InYScAl intermetallic in F4̄3m, cubic
functional: HSE06
volume: 22.9 Å³/atom

titanium ruthenium carbide (TiRu₃C) in Pm3̄m, cubic
functional: HSE06
bulk modulus: 309 GPa

OsGa₃ intermetallic in P4₂/mnm, tetragonal, at 3 GPa
functional: r2SCAN
change in volume: -2.095 %

cadmium tin selenide (Cd₅Sn₃Se₈) in R3̄m, rhombohedral, -1.5% biaxial strain in the (0001) plane
functional: PBEsol
lowest optical phonon at the zone centre (negative if imaginary): 39.68 cm⁻¹

Rb₂HfFBr₅ in I4mm, tetragonal
functional: PBEsol
remark: doubtful
electron effective mass: 1.31 m_e

chalcopyrite CuGaTe2 in I-42d
functional: r2SCAN
bulk modulus: 55 GPa
observed: bulk modulus 44 GPa (chalcopyrite)

Y2IrSi in Amm2
functional: HSE06
bulk modulus: 98 GPa

ordered Cd₀.₂₅Mg₀.₇₅Se in Pmm2, orthorhombic
functional: r2SCAN
calculated smallest direct gap: 2.543 eV

Zr₂MoRh intermetallic in P4/mmm, tetragonal
functional: RPA@r2SCAN
formation energy: -0.44 eV/atom

Si₃CGe₂ in I4̄m2, tetragonal, -3.6% uniaxial strain along [110]
functional: PBEsol
density of states within about 0.2 eV of the Fermi level: 0.123 states/eV per atom
energy relative to the unstrained cell: 8.315 meV/atom
uniaxial stress, positive in tension: -4.045 GPa

ScAgGa in P-6m2
functional: LDA
formation energy: -0.52 eV/atom

Ti₂CoAl₃ intermetallic in R3̄m, rhombohedral
functional: PBEsol+SOC
density of states within about 0.2 eV of the Fermi level: 1.061 states/eV per atom

copper nickel hydride (CuNiH₃) in Pm3̄m, cubic, on the lattice of LiNiH3
functional: PBEsol
magnetic moment: 0.00 μB/atom

epsilon-Au₃In
functional: r2SCAN+SOC
volume: 18.2 Å³/atom
observed: volume 17.98 Å³/atom (diffraction)

potassium barium platinum oxide (K₂BaPtO₄) in I4̄m2, tetragonal
functional: r2SCAN+D3(BJ)-ATM
formation energy: -1.63 eV/atom

Li₂TlAsO₄ in I4̄2m, tetragonal
functional: r2SCAN+rVV10
remark: doubtful: it includes the strain energy of another functional's geometry
formation energy: -1.73 eV/atom